Calculated properties

crystal & space group & functional & remark & cell volume per atom [Å3/atom] & experimental value \\
\hline
ZnPt$_3$SO$_5$ & Pm & SevenNet-0 (machine-learned potential) & - & 12.9 & - \\
RuSnSr$_2$O$_6$ & I4/m & SevenNet-0 (machine-learned potential) & not the ground state & 13.3 & - \\
ZrPbO$_3$ & P4mm & SevenNet-0 (machine-learned potential) & - & 15.2 & ZrPbO3 (Pbam): volume = 14.27 Å³/atom (100 K, diffraction) \\
Cd$_3$ZnGe$_2$Si$_2$O$_{12}$ & P1 & DFT (PBEsol) & - & 9.6 & - \\
CaBaLi$_2$H$_6$ & Fm$\bar{3}$m & DFT (r2SCAN) & - & 11.2 & - \\
ZnHgSSe & P3m1 & DFT (PBE) & - & 25.2 & - \\
ordered Si$_{0.375}$Ge$_{0.625}$ & Cm & GFN1-xTB (tight binding) & - & 24.3 & - \\
Ga$_2$Pt$_3$Pd$_3$ & Fmmm & DFT (PBE) & - & 15.2 & - \\